Compound & Space group & System & experiment & Functional & Remark & Result \\
\hline
Ta$_2$WIr & Fm$\bar{3}$m, No. 225 & - & - & HSE06 hybrid DFT & - & C$_{44}$ 135.0 GPa; Poisson's ratio (Hill) 0.297; isotropic aggregate V$_P$ 4.955 km/s; polycrystalline transverse sound velocity 2.664 km/s; θ$_D$ from the mean sound velocity 349.2 K \\
Sr$_3$La$_3$AlGa$_2$Si$_3$ & C2, No. 5 & - & - & r²SCAN+SOC & - & near-Fermi-level density of states (DOS, window half-width ≈ 0.4 eV) 0.526 states/eV per atom \\
NaAlPb$_2$O$_6$ & R3, No. 146 & - & - & PBEsol+D3 & doubtful: it includes the strain energy of another functional's geometry & enthalpy of formation -1.64 eV atom⁻¹ \\
TaMoSi & Fmmm & - & - & DFT (PBEsol) & - & volume per atom 15.0 Å^3/atom \\
InGa$_3$P$_3$Sb & P3m1, No. 156 & - & - & AM05 & - & lowest zone-center optical phonon frequency (negative if imaginary) 43.71 cm⁻¹ \\
YTiAg$_4$ & Cmmm, No. 65 & lattice parameters set to YScAg$_4$ values & - & HSE12s & doubtful: the cells may be in different spin or electronic states, so their differences needn't come from the stated change & net magnetization 0.30 μB per atom \\
MoPt & P4/mmm, No. 123 & - & - & HSE12s & - & volume per atom 14.8 Å^3/atom \\
Sr4GeTeI2 & P2/m & +3% uniaxial strain along [100] & - & r2SCAN meta-GGA & - & lowest zone-center optical phonon frequency (negative if imaginary) 22.75 cm⁻¹ \\
Na$_3$GaP$_2$O$_8$ & C2/m, No. 12 & - & - & r²SCANh & - & calculated E$_g$ (direct) 6.200 eV \\
Sc$_4$PdNi$_2$Cu & R$\bar{3}$m, No. 166 & - & - & r²SCAN-L & - & calculated band gap E$_g$ 0.00 eV \\
Au$_2$AsPO$_8$ & C2, No. 5 & [010] axis strained by +3.6%, remaining dimensions unchanged & - & r2SCAN meta-GGA & doubtful: two programs disagree under PBEsol & calculated E$_g$ (direct) 2.244 eV \\
stannite CuZn$_2$InS$_4$ & - & [110] axis strained by +2.4%, remaining dimensions unchanged & - & r2SCAN meta-GGA & - & energy relative to the unstrained structure 4.466 meV per atom; σ$_{uniaxial}$ (tensile > 0) 2.879 GPa \\
Ba2MnTeO6 & Fm-3m & +1.5% biaxial strain in the (001) plane & unstrained Ba2MnTeO6 (Fm-3m): volume = 13.91 Å³/atom (diffraction) & PBE0 & not the ground state & volume per atom 14.1 Å^3/atom \\
In$_2$Al$_3$As$_2$Sb$_3$ & R3m, No. 160 & (0001) plane strained biaxially by -4.5% & - & HSE06 hybrid DFT & - & lowest zone-center optical phonon frequency (negative if imaginary) 34.57 cm⁻¹ \\
SrNi2Cd & R-3m & - & - & DFT-LDA & - & lowest zone-center optical phonon frequency (negative if imaginary) 68.29 cm⁻¹ \\
TaNb$_2$Au$_6$Ga$_3$ & Cmmm, No. 65 & - & - & DFT-LDA & doubtful: it includes the strain energy of another functional's geometry & enthalpy of formation -0.13 eV atom⁻¹ \\
Pb$_2$CdS$_2$Se & P$\bar{3}$m1, No. 164 & - & - & PET-OMAD-S (machine-learned potential) & without LO-TO splitting & highest optical phonon frequency at Γ 225 cm⁻¹ \\
MgNi & P4/mmm, No. 123 & - & - & DFT-LDA & - & volume per atom 13.0 Å^3/atom \\
Ga3P2Sb & I-4m2 & +0.8% biaxial strain in the (001) plane & Ga3P2Sb (alloy, F-43m): highest zone-centre phonon = 335 cm⁻¹ (film, Raman scattering) & r2SCAN meta-GGA & without LO-TO splitting & highest optical phonon frequency at Γ 348 cm⁻¹ \\
Sr$_2$Ni$_3$ & P$\bar{3}$m1, No. 164 & - & - & HSE06 hybrid DFT & - & enthalpy of formation 0.01 eV atom⁻¹ \\
BiIn2SbTe6 & Cm & - & - & rVV10 & without LO-TO splitting & highest optical phonon frequency at Γ 148 cm⁻¹ \\
Be$_2$Hg$_2$ZnS$_5$ & I$\bar{4}$m2, No. 119 & [110] axis strained by -3.6%, remaining dimensions unchanged & - & r2SCAN meta-GGA & - & lowest zone-center optical phonon frequency (negative if imaginary) 13.26 cm⁻¹; relative permittivity ε$_r$ (electronic contribution, averaged over directions) 6.541; isotropically averaged refractive index n(λ → ∞) 2.558 \\
Ir$_2$RhCu & P4mm, No. 99 & - & - & DFT-LDA & - & near-Fermi-level density of states (DOS, window half-width ≈ 0.2 eV) 0.739 states/eV per atom; ⟨v$_F$⟩ 4.762 10⁵ m/s \\
SrHfPd$_2$ & P4/mmm, No. 123 & - & - & SevenNet-l3i5 (machine-learned potential) & - & Voigt–Reuss–Hill shear modulus 18.99 GPa; polycrystalline Young's modulus (Hill) 52.68 GPa; C$_{11}$ 110.8 GPa; C$_{12}$ 72.26 GPa; C$_{13}$ 54.19 GPa; C$_{33}$ 117.7 GPa \\